Simulation summary

TaMoN2 in P-3m1, neutral C interstitial, 36-atom cell, from the pure elements
functional: MACE-MPA-0 (machine-learned potential)
defect formation energy: 4.6 eV

ordered W₀.₅Mo₀.₅N in Pmc2₁, neutral Mo vacancy, 32-atom cell, from the pure elements
functional: DFT (r2SCAN)
defect formation energy: 0.4 eV

sulvanite-type Cu₃NbS₄
functional: r2SCAN+D3(BJ)-ATM
cell volume per atom: 20 A^3/atom
experiment: volume = 20.80 Å³/atom (294 K, diffraction)

ordered Zr₀.₅Ti₀.₅PdSi₂ in Pm, Bi substitutional on Si (site 1 of 4), 1 in 16
functional: DFT (r2SCAN)
ΔE_sub: 1.8 eV

BN in P6̄m2, neutral B vacancy (site 1 of 2), 36-atom cell
functional: PBE0
calculated largest energy gap near the Fermi level: 3.370 eV
calculated E_gap (HOMO-LUMO): 0.000 eV
total spin moment ms of the cell: 1.018 μB
max. atomic spin moment ms: 0.264 μB
experiment: undoped BN (P-6m2): optical gap = 6.04 eV (deep-UV cryogenic micro-photoluminescence of the exciton)

HfZr₂N₃ in P3̄m1, Nb substitutional on Zr (site 1 of 2), 25% Nb
functional: rSCAN
density of electronic states g(E) within roughly 0.4 eV on either side of the Fermi level: 0.274 states/eV per atom

D019 Fe₃Ge(0001), 6.2 Å film
functional: DFT-PBEsol
density of electronic states g(E) within roughly 0.2 eV on either side of the Fermi level: 0.855 states/eV per atom
degree of spin polarisation around EF: -17.06 %
max. atomic spin moment ms: 2.275 μB

orthorhombic MgSiN₂(010), 16.2 Å film
functional: LAK
electron affinity (EA): 2.2 eV

ordered W₀.₅Mo₀.₅S₂ in Cm, nanosheet, 1 layer
functional: optB88-vdW
remark: doubtful: it includes the strain energy of another functional's geometry
ΔHf: -1.0 eV atom⁻¹

Na2ClBr in R-3m, neutral Na vacancy, 28-atom cell
functional: DFT (LDA)
remark: doubtful: the moment doesn't fit the electron count, so bands are partly filled on this k-mesh
total spin moment ms of the cell: 0.789 μB
max. atomic spin moment ms: 0.103 μB

PtCu₃ in Pm3̄m
functional: DFT (r2SCAN)
cell volume per atom: 13 A^3/atom

CuAuTe(010) in Cmcm, 4.4 Å film
functional: DFT-PBEsol
mean nearest-neighbor separation: 2.542 angstrom
slab thickness d between the centres of the outermost atoms: 3.666 angstrom
minimum interatomic distance: 2.492 angstrom

AlB2-type NbB2 in P6/mmm, C substituting for B, under +1.2% of biaxial strain in the (0001) plane, 25% C
functional: AM05
density of electronic states g(E) within roughly 0.4 eV on either side of the Fermi level: 0.401 states/eV per atom

TaW₂(001) in Fmmm, 13.5 Å film
functional: DFT (r2SCAN)
density of electronic states g(E) within roughly 0.2 eV on either side of the Fermi level: 0.576 states/eV per atom

MoGeSi in Cmcm
functional: DFT-PBE
a-axis lattice constant: 4.640 angstrom
unit-cell edge length b: 8.074 angstrom
c: 4.634 angstrom
crystal density: 7.524 g cm⁻³
mean nearest-neighbor separation: 2.643 angstrom
minimum interatomic distance: 2.640 angstrom

YNbSe₄ in P2/m, nanosheet, 2 layers
functional: DFT (LDA)
remark: doubtful
density of electronic states g(E) within roughly 0.2 eV on either side of the Fermi level: 0.176 states/eV per atom